Within MACE-MPA-0 (machine-learned potential), lead telluride in P63/mmc, no. 194 is found to have a volume per atom of 36 Å3/atom. Experiment gives PbTe (Fm-3m) a volume of 29.18 Å³/atom (diffraction).
Within r2SCAN-L, Ni2AuGa in P4/mmm (+1.2% biaxial strain in the (001) plane) is found to have a volume per atom of 13 Å3/atom.
Ag2CdSnTe4 in I-42m was studied in DFT-HSE06, where its volume per atom equals 34 Å3/atom.
Fe3GaPb2 in P6/mmm, no. 191 was studied in MACE-MPA-0 (machine-learned potential), where its volume per atom equals 19 Å3/atom.
ordered Si0.5Ge0.25Sn0.25 in R3m, no. 160 (+1.6% biaxial strain in the (0001) plane) was studied in DFT-PBEsol, where its volume per atom equals 25 Å3/atom.
Sc2SnSiO7 in Cm, no. 8 was studied in DFT-PBEsol, where its volume per atom equals 13 Å3/atom.
TaHfInC in P-3m1, no. 164 was studied in MACE-MPA-0 (machine-learned potential), where its volume per atom equals 17 Å3/atom.
Within vdW-DF2, Ti3Se in R-3c, no. 167 is found to have a volume per atom of 20 Å3/atom.